First-principles data

r2SCAN+D3(BJ) gives K7TaO6 [R3, no. 146] a CBM effective mass of 0.60 m0.
LDA predicts that Sc2Br4ICl [Cm, no. 8] has a directional harmonic mean hole mass ⟨1/mh*⟩⁻¹ of 0.933 m0 and a maximum phonon frequency at Γ (simulation cell) of 320.8 cm⁻¹.
PBEsol gives fluorite-type SrCl2 (+1.2% biaxial strain in the (111) plane) a strain energy per atom of 0.939 meV atom⁻¹ and a mean in-plane normal stress in the tension-positive convention of 0.528 GPa.
PBEsol gives Tl3SO4F [P-43m, no. 215] (remark: without LO-TO splitting) a highest phonon wavenumber at q = 0 (without LO–TO splitting) of 993 cm⁻¹.
MACE-MPA-0 (machine-learned potential) predicts that Hf2RhAg3 [P4mm, no. 99] has a ΔHf of -0.27 eV atom⁻¹.
PBEsol gives In2Ga5P4As3 [Cm, no. 8] (remark: without LO-TO splitting) a highest phonon wavenumber at q = 0 (without LO–TO splitting) of 360 cm⁻¹.
HSE06 predicts that NbAu5 [Cmmm, no. 65] (remark: doubtful: the average over energy may be far from the value at the Fermi level itself, and can even change the other way) has a D(E) averaged from about 0.2 eV below to about 0.2 eV above EF of 0.618 states/eV per atom.
r2SCAN gives BaCu2Al [R-3m, no. 166] (+2.25% uniaxial strain along [0001]) an average volume per atom of 23.4 Å^3/atom.
SCAN predicts that Y3NiAl5 [P-62m, no. 189] has a D(E) averaged from about 0.2 eV below to about 0.2 eV above EF of 0.307 states/eV per atom.
optB88-vdW gives Ta2WTiC4 [Cmmm] a ΔHf of -0.61 eV atom⁻¹.
HSE06 gives BaHgSn [P-6m2] a lowest zone-center optical phonon frequency (negative if imaginary) of 28.11 cm⁻¹.
Experimentally, SiP (Cmc21) has a band gap of 1.71 eV. TASK gives SiP [P-3m1, no. 164] a computed band gap of 0.77 eV.